InGaAl2P4 (Amm2), Pb substituting for In, 1 in 4 by DFT-HSE06 -> calculated widest gap near the Fermi level 1.212 eV, calculated gap between filled and empty levels 0.000 eV
CuSiO3 (Pmma) by DFT-HSE06 (remark: not the ground state; doubtful) -> calculated widest gap near the Fermi level 3.732 eV; vs experiment: CuSiO3 (dehydrated dioptase, R-3): band gap 3.52 eV (powder, 300 K, UV-VIS reflectance)
Pb₃SnSSe₃ (Amm2, #38), V_Sn⁰ center, supercell of 32 atoms by HSEsol (remark: doubtful: the cells may differ in a second way, such as a distortion that only some of them made, so their differences needn't come from the stated change) -> calculated widest gap near the Fermi level 0.470 eV, calculated gap between filled and empty levels 0.470 eV
Ac₂CoSnO₆ (C2/m, #12), Co_Ac⁰ center, supercell of 30 atoms by DFT-HSE06 (remark: not the ground state; doubtful) -> calculated widest gap near the Fermi level 0.796 eV
ScInAl₂N₄ (Pmm2, #25), Cd_Al center (site 1 of 2), 1 out of 8 by DFT-HSE06 (remark: doubtful: the moment doesn't fit the electron count, so bands are partly filled on this k-mesh) -> calculated widest gap near the Fermi level 1.455 eV, calculated gap between filled and empty levels 0.000 eV, net spin moment of the cell 0.750 μB, largest spin moment on one atom 0.152 μB
2H-barium nickel trioxide, Sr_Ba center, 1 out of 6 by DFT-r2SCAN -> calculated widest gap near the Fermi level 1.676 eV, calculated gap between filled and empty levels 1.676 eV
Rb₂NiF₅ (P4/mmm, #123), Cs_Rb center, 1 out of 8 by r2SCANh -> calculated widest gap near the Fermi level 1.932 eV, calculated gap between filled and empty levels 1.932 eV, net spin moment of the cell 4 μB, largest spin moment on one atom 0.943 μB
wurtzite-stannite Cu₂HgSiSe₄, Tl_Hg center, 1 out of 4 by DFT-HSE06 -> calculated widest gap near the Fermi level 0.677 eV, calculated gap between filled and empty levels 0.000 eV
MgBeZn2O4 (I-42m), Au substituting for Mg, 1 in 4 by DFT-HSE06 (remark: doubtful: a hybrid seldom loses a moment, so this one has probably kept a false state from its start) -> calculated widest gap near the Fermi level 1.856 eV, calculated gap between filled and empty levels 0.000 eV, net spin moment of the cell 0.000 μB, largest spin moment on one atom 0.000 μB
K₂H₆CoP₂O₈ (C2/m, #12), S_O center (2-fold site), 1 out of 16 by r2SCAN+rVV10 -> calculated widest gap near the Fermi level 1.801 eV, calculated gap between filled and empty levels 1.801 eV
InGa₄AlN₆ (R3, #146), Al_Ga⁰ center (site 2 of 2), supercell of 24 atoms by HSEsol -> calculated widest gap near the Fermi level 3.029 eV, calculated gap between filled and empty levels 3.029 eV
calcium metastannate (R3̄, #148) by SOGGA -> calculated widest gap near the Fermi level 3.133 eV, calculated gap between filled and empty levels 3.133 eV; vs experiment: band gap 4.4 eV (powder, optical absorption)
Cd4S3Te (P-4m2) by M08-SO -> calculated widest gap near the Fermi level 2.829 eV, calculated gap between filled and empty levels 2.829 eV
orthorhombic diantimony trisulfide, Mn_Sb center (5-fold site), 1 out of 16 by HSE06+D3(BJ) (remark: doubtful) -> calculated widest gap near the Fermi level 0.759 eV; vs experiment: undoped Sb2S3 (Pnma): band gap 1.62 eV
CaGe₂O₅ (P1̄, #2), Pt_Ca center, 1 out of 4 by mBEEF -> calculated widest gap near the Fermi level 1.121 eV, calculated gap between filled and empty levels 1.121 eV
RbCuO (I4/mmm), Sr substituting for Rb, 1 in 12 by DFT-HSE06 -> calculated widest gap near the Fermi level 2.544 eV, calculated gap between filled and empty levels 0.000 eV
cadmium silicon diphosphide (I4̄2d, #122), B_Si center, dopant: B, 10% by DFT-r2SCAN -> calculated widest gap near the Fermi level 1.504 eV, calculated gap between filled and empty levels 0.000 eV; vs experiment: undoped CdSiP2 (I-42d): band gap 2.2 eV
scheelite-type ScVO4 (I41/a) by DFT-HSE06 -> calculated widest gap near the Fermi level 4.116 eV, calculated gap between filled and empty levels 4.116 eV; vs experiment: ScVO4 (I41/amd): optical gap 3.49 eV (77 K, lowest band of the luminescence excitation spectrum)
half-Heusler ScRhTe, Ni_Rh center, 1 out of 8 by DFT-HSE06 -> calculated widest gap near the Fermi level 0.970 eV, calculated gap between filled and empty levels 0.000 eV
Zr₂Sn₃Se₁₀ (C2/m, #12), V_Sn⁰ center (site 2 of 2), supercell of 30 atoms by HSE06+D3(BJ) (remark: doubtful: the cell, or its vacuum, may be too small for this result) -> calculated widest gap near the Fermi level 1.326 eV, calculated gap between filled and empty levels 1.326 eV
WMoS₂Te₂ (Pmm2, #25) by r2SCAN+rVV10 -> calculated widest gap near the Fermi level 0.741 eV, calculated gap between filled and empty levels 0.741 eV
Ba₂Bi₂Se₅ (P3̄m1, #164), V_Ba⁰ center, supercell of 36 atoms by DFT-r2SCAN -> calculated widest gap near the Fermi level 0.897 eV, calculated gap between filled and empty levels 0.000 eV
Cd₄Hg₃S₆Se (R3m, #160), V_Cd⁰ center (site 2 of 4), supercell of 42 atoms by DFT-r2SCAN (remark: doubtful: the moment doesn't fit the electron count, so bands are partly filled on this k-mesh) -> calculated widest gap near the Fermi level 0.288 eV, calculated gap between filled and empty levels 0.000 eV
MgGaAlO₄ (C2/m, #12), Cd_Ga center, 1 out of 6 by revPBE0 -> calculated widest gap near the Fermi level 3.502 eV, net spin moment of the cell 1 μB, largest spin moment on one atom 0.700 μB
rubidium hexatitanate (C2/m, #12), V_O⁰ center (site 6 of 7), supercell of 42 atoms by HISS -> calculated widest gap near the Fermi level 3.142 eV, calculated gap between filled and empty levels 1.865 eV
InGa₂Al₃Sb₆ (Pm, #6) by DFT-HSE06 -> calculated widest gap near the Fermi level 1.270 eV, calculated gap between filled and empty levels 1.270 eV
Y2S3 (Pnma), As substituting for S (5-fold site), 4.17% As by DFT-HSE06 -> calculated widest gap near the Fermi level 1.189 eV, calculated gap between filled and empty levels 1.189 eV, net spin moment of the cell 1 μB, largest spin moment on one atom 0.469 μB; vs experiment: undoped Y2S3 (monoclinic, P21/m): band gap 2.58 eV
Fr₂VOF₅ (I4mm, #107), N_O center, 1 out of 4 by DFT-HSE06 (remark: doubtful) -> calculated widest gap near the Fermi level 1.986 eV
Ge₂HfTiO₆ (R3m, #160), V_Ge⁰ center (site 2 of 2), supercell of 40 atoms by optB86b-vdW -> calculated widest gap near the Fermi level 1.622 eV, calculated gap between filled and empty levels 1.622 eV
Ge₇SSe₅Te (Cm, #8), Hᵢ⁰ center, supercell of 42 atoms by DFT-r2SCAN -> calculated widest gap near the Fermi level 0.266 eV, calculated gap between filled and empty levels 0.000 eV
Cd₂Zn₅S₆Te (R3m, #160), V_Zn⁰ center (site 2 of 5), supercell of 42 atoms by PBE0 (remark: doubtful: the moment doesn't fit the electron count, so bands are partly filled on this k-mesh) -> calculated widest gap near the Fermi level 1.109 eV, calculated gap between filled and empty levels 0.000 eV, net spin moment of the cell 1 μB, largest spin moment on one atom 0.320 μB
Ca₃VN₃ (Cmcm, #63), Ti_V center, 1 out of 4 by DFT-r2SCAN -> calculated widest gap near the Fermi level 0.485 eV, calculated gap between filled and empty levels 0.485 eV